Simulation summary

| compound | symmetry | system | observed | functional | average volume per atom [Å³/atom] |
|---|---|---|---|---|---|
| orthorhombic Zn₂Al intermetallic | #65 | - | - | r²SCAN+rVV10 | 14.9 |
| hexagonal titanium nitride (TiN) | #194 | from an initial WZ structure | TiN (Fm-3m): volume = 9.51 Å³/atom (diffraction) | MACE-MPA-0 (machine-learned potential) | 11.0 |